crystal & space group & system & method & remark & result & expt. \\
\hline
orthorhombic HgSe & Cmcm & - & LDA & - & mean atomic volume 23.5 Å^3/atom & HgSe (F-43m): volume = 28.15 Å³/atom (diffraction) \\
monoclinic Ba2BiTaO6 & - & (100)-plane biaxial strain: -1.5%, cell clamped out of plane & PBEsol & - & average nearest-neighbor distance 2.147 angstrom; minimum first-shell distance around Bi 2.296 angstrom; longest Bi–neighbour distance in the first coordination sphere 2.341 angstrom & - \\
cubic SrVO3 & - & antiferromagnetic order between adjacent (001) planes & PBE & doubtful & magnetic moment per atom 0.00 Bohr magnetons per atom & - \\
tetragonal MnCoNi6 & P4/mmm & - & PET-OMat-S (machine-learned potential) & - & C44 129.3 GPa & - \\
LuLaTe6 & - & sheet, +2.4% biaxial strain in its plane & PBE & - & work function 5.41 eV & - \\
rhombohedral Hf2Zr2C3As & R-3m & - & PET-MAD-S 1.6 (machine-learned potential) & - & bulk modulus K 185 GPa & - \\
monoclinic Zr3CN2 & C2/m & applied [001]–[010] shear of +5.4% & PBE & - & average nearest-neighbor distance 2.274 angstrom; minimum first-shell distance around Zr 2.257 angstrom; longest Zr–neighbour distance in the first coordination sphere 2.397 angstrom & - \\
trigonal MgAl2CGe & P3m1 & [0001] axis strained uniaxially by -2.4% & r²SCAN & - & density of states N(E) averaged over approximately EF ± 0.2 eV 0.097 states/eV per atom; strain-induced change in total energy 3.728 meV atom⁻¹; σ_uniaxial (tensile > 0) -3.263 GPa & - \\
Fe & I4/mmm & -1.2% uniaxial strain along [001] & EAM (force field) & doubtful & strain-induced change in total energy 0.258 meV atom⁻¹; σ_uniaxial (tensile > 0) -0.560 GPa & - \\
tetragonal BaSrRu2O6 & P4/mmm & - & PBE & - & density of states N(E) averaged over approximately EF ± 0.2 eV 0.473 states/eV per atom; spin polarisation of the electronic states near the Fermi level -2.16 %; maximum site-projected spin moment 1.280 Bohr magnetons & - \\
In2O3 & P-3m1 & - & GW (G0W0@PBE) & - & theoretical electronic band gap 1.06 eV & In2O3 (Ia-3): band gap = 2.8 eV (indirect) \\
ferroelectric LiNbO3 & R3c & - & PET-OMAD-S (machine-learned potential) & - & mean atomic volume 10.5 Å^3/atom & volume = 10.55 Å³/atom (diffraction) \\
monoclinic Si5GeN8 & Cc & applied [001]–[010] shear of +2.25% & AM05 & - & electron band mass 0.53 m_e & - \\
tetragonal Hf4AlGa & P4/nbm & - & LDA (VWN) & doubtful: it includes the strain energy of another functional's geometry & energy relative to the ordered I422 structure 1.297 meV atom⁻¹ & - \\
Ni2CuSn & Fm-3m & - & PBEsol & - & D_calc 9.718 g/cm^3; average nearest-neighbor distance 2.552 angstrom; unit cell dimension a 5.895 angstrom; average Cu-site bond length (8 nearest neighbors) 2.552 angstrom & a = 5.934 Å (D0_3) \\
C14 Laves phase NbFe2 & P63/mmc & applied [0001]–[1-100] shear of +2.25% & PBEsol & - & magnetic moment per atom 0.72 Bohr magnetons per atom & - \\
monoclinic W3Ge2Si4 & Cm & ε_biax = +2.25% in the (100) plane & r²SCAN & - & longest W–neighbour distance in the first coordination sphere 2.759 angstrom; relative change in the (100) interplanar spacing -0.688 % & - \\
rhombohedral CrNbCN & R3m & - & PBEsol & - & mean Fermi velocity ⟨vF⟩ 4.573 10⁵ m/s; maximum site-projected spin moment 2.337 Bohr magnetons & - \\
orthorhombic MgCdZn2O4 & Amm2 & [010] axis strained uniaxially by +0.75% & PBE+D4 & - & electron band mass 0.17 m_e & - \\
cubic Mg4GeSiO8 & F-43m & - & PBEsol & - & C44 119.0 GPa; ν (Hill average) 0.243; polycrystalline longitudinal elastic wave velocity vl 8.948 km s⁻¹; aggregate shear-wave velocity VS 5.212 km s⁻¹; Debye temperature derived from elastic moduli 805.5 K & - \\
Au3PdCu4Sn4 & Amm2 & -2.25% uniaxial strain along [100] & PBEsol & - & density of states N(E) averaged over approximately EF ± 0.4 eV 0.296 states/eV per atom; σ_uniaxial (tensile > 0) -3.275 GPa & - \\
cubic FeCr2S4 & Fd-3m & [110] axis strained uniaxially by +1.2% & SevenNet-0 (machine-learned potential) & - & mean atomic volume 17.1 Å^3/atom & unstrained FeCr2S4 (Fd-3m): volume = 17.83 Å³/atom (diffraction) \\
hexagonal WGe & P-6m2 & - & PET-OMat-S (machine-learned potential) & - & C44 163.9 GPa; ν (Hill average) 0.332; polycrystalline longitudinal elastic wave velocity vl 4.821 km s⁻¹; aggregate shear-wave velocity VS 2.419 km s⁻¹; Debye temperature derived from elastic moduli 321.0 K & - \\
orthorhombic W2MoSi6 & C222 & at a pressure of 2.5 GPa & PET-OMat-S+D3(BJ) (machine-learned potential) & - & lowest optical phonon frequency at Γ (imaginary shown as negative) 149.9 cm^-1 & - \\